Calculated properties

At the DFT-PBEsol level, AlPN2 in R3m (remark: without LO-TO splitting) shows a top zone-centre optical mode of 766 cm⁻¹.
At the PET-OMAD-S (machine-learned potential) level, niobium(IV) carbide in P63/mmc (remark: without LO-TO splitting) shows a top zone-centre optical mode of 624 cm⁻¹.
At the PET-OMAD-S (machine-learned potential) level, beryllium in P63/mmc (under 4 GPa pressure) (remark: without LO-TO splitting) shows a top zone-centre optical mode of 735 cm⁻¹.
At the DFT-PBEsol level, an isolated sheet of cadmium dibromide (in-plane strain: +0.75%, biaxial) (remark: without LO-TO splitting) shows a top zone-centre optical mode of 176 cm⁻¹.
According to PET-MAD-S 1.6 (machine-learned potential), SrAl4 in I4/mmm (+1.6% equibiaxial strain in (100), other strain components zero) (remark: without LO-TO splitting) has a top zone-centre optical mode of 334 cm⁻¹.
According to DFT-PBE, Mn3Ir in P63/mmc (remark: without LO-TO splitting) has a top zone-centre optical mode of 291 cm⁻¹.
According to DFT-PBEsol, hcp copper in P63/mmc (remark: without LO-TO splitting) has a top zone-centre optical mode of 259 cm⁻¹.
According to PET-OMat-S (machine-learned potential), PbVGe2 in P4/mmm (remark: without LO-TO splitting) has a top zone-centre optical mode of 322 cm⁻¹.
At the PET-OMat-S (machine-learned potential) level, K2ClBr in R-3m (+0.75% biaxial strain in the (0001) plane) (remark: without LO-TO splitting) shows a top zone-centre optical mode of 137 cm⁻¹.
According to DFT-PBE, CdHfBi2 in R-3m (remark: without LO-TO splitting) has a top zone-centre optical mode of 137 cm⁻¹.
According to MACE-MPA-0 (machine-learned potential), Ta3Nb5N8 in P3m1 (remark: without LO-TO splitting) has a top zone-centre optical mode of 562 cm⁻¹.
At the SevenNet-0 (machine-learned potential) level, MnGe3SSe3 in R3m (remark: doubtful: it relaxed to a cell whose proportions differ from the given one's by over 8%; without LO-TO splitting) shows a top zone-centre optical mode of 226 cm⁻¹.
According to PBE+D3(BJ), cupric selenide in P4/nmm (remark: without LO-TO splitting) has a top zone-centre optical mode of 239 cm⁻¹. In the lab, CuSe (hexagonal CuSe, P63/mmc) shows a highest zone-centre phonon of 262 cm⁻¹ (powder, micro-Raman spectroscopy).
According to MACE-MPA-0 (machine-learned potential), Ga3PBiSb in Cm (remark: without LO-TO splitting) has a top zone-centre optical mode of 328 cm⁻¹.
At the DFT-PBEsol level, ordered Ga0.5Al0.5P0.25As0.75 in P-4m2 ((001)-plane biaxial strain: -0.5%) (remark: without LO-TO splitting) shows a top zone-centre optical mode of 422 cm⁻¹.
According to MACE-MPA-0 (machine-learned potential), ordered In0.5Ga0.5P in P3m1 ((0001)-plane biaxial strain: +0.8%) (remark: without LO-TO splitting) has a top zone-centre optical mode of 335 cm⁻¹. Experiment gives unstrained In0.5Ga0.5P (alloy, F-43m) a highest zone-centre phonon of 372 cm⁻¹ (infrared transmission).
At the PET-OMat-S (machine-learned potential) level, LiRhAl2 in Fm-3m ((001)-plane biaxial strain: -1%) (remark: without LO-TO splitting) shows a top zone-centre optical mode of 441 cm⁻¹.
At the MACE-MPA-0 (machine-learned potential) level, high quartz (silicon(IV) oxide) ((10-10)-plane biaxial strain: +3%) (remark: without LO-TO splitting) shows a top zone-centre optical mode of 1141 cm⁻¹. In the lab, unstrained SiO2 (rutile (stishovite), P42/mnm) shows a highest zone-centre phonon of 967 cm⁻¹ (Raman scattering).
At the DFT-PBEsol level, AuPd3 in Pm-3m (on the lattice of AuCu3) (remark: without LO-TO splitting) shows a top zone-centre optical mode of 305 cm⁻¹.
According to DFT (LDA), InGaAs2 in P3m1 (+1.5% biaxial strain in the (11-20) plane) (remark: without LO-TO splitting) has a top zone-centre optical mode of 243 cm⁻¹.
According to DFT-PBEsol, chromium disilicide in P6422 (+2.4% strain along the [0001] axis, no transverse cell relaxation) (remark: without LO-TO splitting) has a top zone-centre optical mode of 461 cm⁻¹. When CrSi2 (P6222) is measured, the highest zone-centre phonon is 456 cm⁻¹ (the highest Raman-active mode, at 295 K, by Raman spectroscopy, on a single crystal).
According to CHGNet 0.3.0+D3(BJ) (machine-learned potential), zinc-blende GaAs in F-43m (remark: without LO-TO splitting) has a top zone-centre optical mode of 174 cm⁻¹. As measured, it has a highest zone-centre phonon of 267.5 cm⁻¹ (zone-centre TO phonon).
At the rev-vdW-DF2 level, ordered Zr0.5Hf0.5O2 in P-4m2 ((001)-plane biaxial strain: +2%) (remark: without LO-TO splitting) shows a top zone-centre optical mode of 634 cm⁻¹.
According to DFT-PBEsol, Sn3SeTe2 in P-3m1 (remark: without LO-TO splitting) has a top zone-centre optical mode of 142 cm⁻¹.